Simulation summary

HSEsol predicts that a (001) surface slab of IIn (ca. 12 Å thick, outermost indium exchanged for gold) has a computed min. direct gap of 1.773 eV.
PET-OMat-S (machine-learned potential) gives Mo3Nb2 (C2/m) a mean atomic volume of 16.7 Å3/atom.
LDA predicts that a substitutional chromium impurity at the tantalum site (Cr_Ta) in MoS4Ta (P-3m1) (sublattice concentration 1/6) has a density of states within about 0.4 eV of the Fermi energy of 0.317 states/eV per atom, a net spin magnetisation per cell of 0.057 μ_B and a maximum site-projected spin moment of 0.046 μ_B.
PBE predicts that BaHf2O6Sr (P4/mmm) has a mean atomic volume of 14.6 Å3/atom.
PBE predicts that a (010)-oriented surface of Bi2Sb2Se3Te3 (Cm) (4.2 Å thin film) has an average distance from each atom to its closest neighbor of 2.695 Å, a distance between the top and bottom atomic planes of the slab of 5.838 Å and a shortest interatomic contact of 2.584 Å.
PET-OMAD-S (machine-learned potential) predicts that Al3As3In2P2 (R3m) has a min. optical phonon freq. at Γ (imag. as negative) of 38.68 1/cm.
LDA gives a free-standing 2D crystal of ordered Zr0.5Ti0.5Se2 (P2/m) (thickness of 2 layers) (remark: doubtful) a density of states within about 0.2 eV of the Fermi energy of 0.186 states/eV per atom.
PBE gives a neutral strontium interstitial (Sr_i) in Al2Si2Sr (P-3m1) (30-site supercell) a density of states within about 0.4 eV of the Fermi energy of 0.194 states/eV per atom.
PBEsol gives the (110) surface of Au (Im-3m) (4.6 Å film) a workfunction of 5.46 eV. Measurements on Au (fcc, Fm-3m) find a work function of 5.37 eV ((110) face).
PBEsol predicts that a (100)-oriented surface of O2Zr (Pca21) (7.9 Å thin film) (remark: doubtful: a label or description may not fit the structure that was computed) has an electron affinity χ of 3.75 eV. In experiments on O2Zr (phase not stated), the electron affinity is 2.5 eV.
PET-OMat-S (machine-learned potential) gives Si substituting for Ga (site 2 of 2) in InGa2AlO6 (R3) (1 in 8) an energy of substitution of -1.13 eV.
PBE0 predicts that ordered InSe0.75S0.25 (Pm) has a computed bandgap of 1.57 eV.
PBE predicts that a (11-20)-oriented surface of AlGa2InSb4 (R3m) (6.6 Å thin film) has an electron affinity χ of 4.53 eV.
PBEsol predicts that a neutral Al vacancy (next to 2 Al and 1 Cu) in Hf2CuAl3 (Cm) (36-atom cell) has a density of states within about 0.4 eV of the Fermi energy of 0.460 states/eV per atom.
PBE predicts that a (010)-oriented surface of FeB-type SiTi (Pnma) (5.4 Å thin film) has a workfunction of 4.14 eV.
HSE06@PBE gives a free-standing 2D crystal of SSeW (R3m) (1 ML) a computed bandgap of 2.37 eV. As measured, SSeW (R3m) has an optical gap of 1.84 eV (film, 1 layer, photoluminescence band centre).